Task: estimate the r2SCAN result for Ir4FeGe3 (P4/mmm).
Answer: theoretical electronic band gap 0.0 eV

Q: What does LDA give for Be2GeTiP4 (I-4) (cell parameters taken from Be2GeSiP4)?
A: The theoretical electronic band gap is 0.4 eV.

Task: estimate the HSE06+D3(BJ) result for γ-InSe (R3m) (at 1.5 GPa).
Answer: theoretical electronic band gap 1.2 eV
Experiment gives InSe (γ, R3m) at ambient pressure a band gap of 1.26 eV (single crystal, 300 K, direct).

Q: What does r2SCAN give for A15 V3Ga (Pm-3n) (+3% biaxial strain in the (001) plane, other dimensions held)?
A: The theoretical electronic band gap is 0.0 eV.
As measured, unstrained V3Ga (Pm-3n) has a band gap of 0 eV (a metal, no gap).

Q: What does HSE06 give for SnGeSi6 (Pmm2)?
A: The theoretical electronic band gap is 0.8 eV.

Task: estimate the r2SCAN+rVV10 result for Sn2As2Te5 (P-3m1) (+1% (0001) biaxial strain).
Answer: theoretical electronic band gap 0.2 eV

Task: estimate the HSE06+D3(BJ) result for 1T-GeS2 (P-3m1).
Answer: theoretical electronic band gap 1.5 eV
As measured, GeS2 (phase not stated) has a band gap of 3.4 eV.

Q: What does MS2 give for GeSi3 (Cc)?
A: The theoretical electronic band gap is 0.0 eV.

Task: estimate the HSE06 result for Mg3CdO4 (R-3m).
Answer: theoretical electronic band gap 4.0 eV

Q: What does HSE06 give for AlCuNi (Cmcm)?
A: The theoretical electronic band gap is 0.0 eV.

Q: What does HSE06 give for MgZn3O4 (P-4m2) (+1% biaxial strain in the (001) plane)?
A: The theoretical electronic band gap is 2.9 eV.
Experiment gives Mg0.25Zn0.75O (alloy, wurtzite, P63mc) a band gap of 3.8 eV (film, 300 K, optical absorption).

Q: What does HISS give for Pb5Se4Te (R-3m)?
A: The theoretical electronic band gap is 0.9 eV.

Q: What does LDA give for CdCa2O3 (Immm)?
A: The theoretical electronic band gap is 2.0 eV.

Task: estimate the TASK result for ZnCd3Se4 (P-43m).
Answer: theoretical electronic band gap 2.1 eV

Task: estimate the HSE06 result for Cu2AuLa3 (P4/mmm).
Answer: theoretical electronic band gap 0.0 eV

Task: estimate the HSE06 result for Y2MgO4 (Fd-3m).
Answer: theoretical electronic band gap 5.4 eV

Q: What does r2SCAN give for ZnHgS2 (Pna2_1) (-1% (001) biaxial strain)?
A: The theoretical electronic band gap is 1.1 eV.

Task: estimate the HSE06 result for Ba3SeTe2 (P-3m1).
Answer: theoretical electronic band gap 2.3 eV

Q: What does HSE06 give for KSeO2H (P2_1/m)?
A: The theoretical electronic band gap is 4.1 eV.

Q: What does r2SCAN give for Si4GePd3 (R3)?
A: The theoretical electronic band gap is 0.0 eV.

Q: What does WC give for BaB2ZrO6 (R-3)?
A: The theoretical electronic band gap is 4.2 eV.

Task: estimate the HSE06 result for Mg2Sr3BaAs4 (Cm).
Answer: theoretical electronic band gap 1.7 eV

Q: What does HSE06 give for Sn3Ni2Cu4Sb3 (R32) (+3% (11-20) biaxial strain)?
A: The theoretical electronic band gap is 0.0 eV.

Q: What does r2SCAN give for ZnHg2MgCd2S6 (Cm) (-3% (001) biaxial strain)?
A: The theoretical electronic band gap is 1.2 eV.

Task: estimate the HSE06 result for MgN6 (Fddd) (remark: doubtful: it relaxed to a cell whose proportions differ from the given one's by over 8%).
Answer: theoretical electronic band gap 5.7 eV

Q: What does r2SCAN give for CdIr3 (Imm2)?
A: The theoretical electronic band gap is 0.0 eV.

Task: estimate the HSE06 result for Ga2ZnLa (P4/mmm).
Answer: theoretical electronic band gap 0.0 eV

Task: estimate the r2SCAN result for Pb4S3Se3Te2 (P3m1).
Answer: theoretical electronic band gap 0.0 eV

Task: estimate the HSE06 result for Ni2In-type SrF2 (P63/mmc).
Answer: theoretical electronic band gap 8.2 eV

Task: estimate the HSE06 result for scheelite-type hafnium germanate (+1.2% (001) biaxial strain).
Answer: theoretical electronic band gap 6.0 eV

Task: estimate the HSE06+D3(BJ) result for VHfSe3Te (P3m1).
Answer: theoretical electronic band gap 0.0 eV

Q: What does sX-LDA give for ScNbO4 (scandium niobate) (C2/c)?
A: The theoretical electronic band gap is 4.8 eV.
In experiments on ScNbO4 (monoclinic wolframite-type, P2/c), the band gap is 4.8 eV (powder, UV-vis diffuse reflectance).